Computed values

As measured, unstrained Si2N2O (Cmc21) has a volume of 11.76 Å³/atom (diffraction). With PBEsol, we obtain for Si2N2O [Cmc21] (-1.6% biaxial strain in the (001) plane) a mean atomic volume of 11.7 Å^3/atom.
Calculations on a two-dimensional (2D) nanosheet of ZrSnS4 (in-plane uniaxial ε = +2%, ⊥ shortest lattice translation, other dimensions kept constant) with MACE-MPA-0 (machine-learned potential) yield an E_strain of 3.105 meV/atom and a uniaxial stress (tension positive) of 1.197 N/m.
With PBEsol, we obtain for Zr2NbWC4 [C2/m] a heat of formation of -0.65 eV/atom.
With PBEsol, we obtain for tetragonal rutile VO2 (ε_biax = +1.5% in the (110) plane) an average DOS within approximately ±0.2 eV of the Fermi level of 0.524 states/eV per atom, a spin polarization near E_F of 92.34 %, a maximum spin magnetic moment on a single atom of 1.057 μ_B, an E_strain of 7.594 meV/atom and a half-trace of the in-plane stress tensor (compression negative) of 8.603 GPa.
With PBE, we obtain for beta-pyrochlore CsW2O6 (ε_biax = -1% in the (001) plane) a calculated density of 7.047 g/cc, an average nearest-neighbor distance of 2.086 Å, a minimum distance from Cs to its nearest neighbors of 3.253 Å, a d_max from Cs to its first coordination shell of 3.311 Å and an out-of-plane strain ε_⊥ for the (001) orientation of 0.701 %.
Calculations on MnFeAl2Sn2 [#115] with LDA yield a magnetic moment per atom of 0.36 μB/atom.
With LDA, we obtain for AgInSn2 [#187] a mean atomic volume of 24.7 Å^3/atom.
Calculations on SnHfO4 [#113] (uniaxial [110] strain of -3%) with r2SCAN yield an average electron effective mass of 0.45 mₑ.
With PBEsol, we obtain for ordered Mg0.4Cd0.6O [#119] a calculated density of 5.373 g/cc, an average nearest-neighbor distance of 2.090 Å, an a-axis lattice constant of 3.445 Å, a cell length c of 24.26 Å and an avg. NN distance at the Cd site (4 neighbors) of 2.191 Å.
Calculations on Ti2VCN2 [#5] (C2 atomic arrangement) with PET-MAD-S 1.6 (machine-learned potential) yield an arithmetic mean of the Voigt and Reuss shear moduli of 156.3 GPa, a Hill Young's modulus E_H of 391.4 GPa, a highest phonon frequency at q = 0 for the cell used in the calculation of 662.0 cm⁻¹, a configurational energy (Immm ordering taken as zero) of -9.191 meV/atom, an isotropic Poisson ratio (VRH) of 0.252 and a v_L (polycrystal) of 9.281 km s⁻¹.
Experiment gives Sc (hcp, P63/mmc) at ambient pressure a = 3.31, c = 5.26 Å (298 K). Experiment gives Sc (hex, P63/mmc) at ambient pressure a density of 2.99 g/cm³. With PBE, we obtain for hcp Sc [#194] (under 3 GPa) an a-axis lattice constant of 3.267 Å, a cell length c of 5.069 Å, a calculated density of 3.187 g/cc, an average nearest-neighbor distance of 3.159 Å, a minimum distance from Sc to its nearest neighbors of 3.159 Å and a d_max from Sc to its first coordination shell of 3.267 Å.
With SevenNet-0 (machine-learned potential), we obtain for ordered Mg0.5Zn0.5Te [#115] a lowest zone-center optical phonon frequency (negative if imaginary) of 54.34 cm⁻¹.
Calculations on SbPF10 [#2] with PBE+D3(BJ) yield a mean atomic volume of 14.1 Å^3/atom.
Calculations on SrCdO2 [#123] with PBEsol yield an average DOS within approximately ±0.2 eV of the Fermi level of 0.104 states/eV per atom, an arithmetic mean of the Voigt and Reuss shear moduli of 38.11 GPa, a Hill Young's modulus E_H of 100.5 GPa, an elastic stiffness c11 of 227.8 GPa, an elastic stiffness c12 of 134.3 GPa and an elastic stiffness c13 of 15.99 GPa.
Experimentally, Au (Fm-3m) has a shear modulus of 27 GPa (polycrystal, pure, annealed), a Young's modulus of 80 GPa, a C11 of 186 GPa (single crystal, 298 K, adiabatic) and a C12 of 157 GPa (fcc, single crystal, 298 K). With PBE+D3(BJ), we obtain for fcc Au an average DOS within approximately ±0.2 eV of the Fermi level of 0.285 states/eV per atom, an average Fermi velocity of 13.45 10⁵ m/s, an arithmetic mean of the Voigt and Reuss shear moduli of 25.53 GPa, a Hill Young's modulus E_H of 72.74 GPa, an elastic stiffness c11 of 180.0 GPa and an elastic stiffness c12 of 151.9 GPa.
With r²SCAN+rVV10, we obtain for ZrTe2 [P-3m1] (+2% biaxial strain in the (0001) plane, other dimensions held) an average DOS within approximately ±0.2 eV of the Fermi level of 0.248 states/eV per atom and an average Fermi velocity of 4.593 10⁵ m/s.
With PBEsol, we obtain for CoAl [#156] a c-axis Drude plasma frequency of 4.952 eV, a directionally averaged resistivity–mean free path product of 8.955 10⁻¹⁶ Ω m², an ab-plane ρ × λ of 8.384 10⁻¹⁶ Ω m² and a ρλ along the c-axis of 10.37 10⁻¹⁶ Ω m².
With SevenNet-0 (machine-learned potential), we obtain for Rb2ThF6 [P-62m] (on the lattice of K2ThF6) an elastic stiffness c44 of 18.65 GPa, an isotropic Poisson ratio (VRH) of 0.352, a v_L (polycrystal) of 3.955 km s⁻¹, a speed of sound (shear waves, polycrystal) of 1.891 km s⁻¹ and a θ_D from elastic constants of 248.6 K.
Measurements on P2Pb2O7 (P-1) find a volume of 13.86 Å³/atom (diffraction). Calculations on P2Pb2O7 [#227] with r2SCAN yield a mean atomic volume of 11.2 Å^3/atom.
With PBEsol, we obtain for Pb2GeSTe2 [P3m1] a calculated density of 7.589 g/cc, an average nearest-neighbor distance of 2.958 Å, an a-axis lattice constant of 4.283 Å, a cell length c of 10.67 Å and an avg. 1NN shell distance (Pb site) of 3.091 Å.
Calculations on ordered Na0.5Li0.5LuO2 [#119] with HSE06@PBE yield a computed band gap E_g of 6.33 eV.
Calculations on AgGa2 [#166] with PBE yield an ab-plane ρ × λ of 7.789 10⁻¹⁶ Ω m² and a ρλ along the c-axis of 9.826 10⁻¹⁶ Ω m².
Calculations on a two-dimensional (2D) nanosheet of ZrSnSe4 (in-plane uniaxial ε = +0.5%, ⊥ shortest lattice translation) with optB88-vdW yield an electron work function of 6.23 eV.
Calculations on ordered Ba0.5Ca0.5Mg2Bi2 [#10] with HSE06 yield a computed band gap E_g of 0.97 eV.
Experimentally, Ir (Fm-3m) at ambient pressure has a volume of 14.15 Å³/atom (diffraction). With MEAM (force field), we obtain for fcc Ir [Fm-3m] (at 10 GPa) a mean atomic volume of 13.8 Å^3/atom.
Calculations on IrCo2CuAl2 [#115] with revPBE (remark: not the ground state) yield a spin polarization near E_F of -61.99 % and a maximum spin magnetic moment on a single atom of 1.670 μ_B.
With PBE, we obtain for VMoN2 [#187] (ε_biax = -1% in the (0001) plane) a mean atomic volume of 9.3 Å^3/atom.
With PBE+D3(BJ), we obtain for SnSb2O6 [#146] (uniaxial [11-20] strain of +1.5%) a mean atomic volume of 15.0 Å^3/atom.
Calculations on bronze-phase TiO2 (uniaxial [010] strain of -3%) with r2SCAN yield an E_strain of 8.941 meV/atom and an axial stress under uniaxial loading (tensile positive) of -7.692 GPa.
Calculations on Sn2C5Si [#156] with rSCAN yield a computed band gap E_g of 0.00 eV.
With PBE+D3, we obtain for β-NaS (remark: doubtful) a direction-averaged hole mass m_h (harmonic mean) of 0.956 mₑ.
Calculations on YAlInN3 [#156] with PBEsol yield a heat of formation of -0.84 eV/atom.